PBEsol gives PtCu3 (space group P-6m2, hexagonal) a volumetric mass density of 12.76 g cm⁻³, an average nearest-neighbor distance ⟨d_NN⟩ of 2.537 Å, an a-axis length of 2.632 Å, a c-axis length of 8.369 Å and an average nearest-neighbor distance at the 12-coordinate Pt site of 2.650 Å.
PET-OMAD-S (machine-learned potential) gives PdAsS (space group P2_13, cubic) a K_0 of 110 GPa.
PBEsol gives InTe (space group Fm-3m, cubic) (at 6 GPa) a volume per atom of 27 A^3/atom. As measured, InTe (Fm-3m) at ambient pressure has a volume of 29.22 Å³/atom (diffraction).
r2SCAN predicts that tetragonal LiInO2 has a calculated band gap of 2.6 eV. In experiments on LiInO2 (I41/amd), the band gap is 4.0 eV (tetragonal, powder, UV-vis diffuse reflectance).
PBEsol gives C40 NbSi2 (space group P6_422, hexagonal) a volume per atom of 14 A^3/atom. Experiment gives it a volume of 14.60 Å³/atom (diffraction).
GFN1-xTB (tight binding) gives SnSi3 (space group P3m1) (-2.4% biaxial strain in the (0001) plane) a volume per atom of 23 A^3/atom.
PBEsol gives GaAl2PAs2 (space group P3m1, trigonal) a reciprocal of the direction-averaged inverse hole effective mass of 0.196 m_0.
GW (G0W0 from PBE) predicts that BeZnS2 (space group P3m1) (-1.5% biaxial strain in the (0001) plane) has a calculated band gap of 4.2 eV.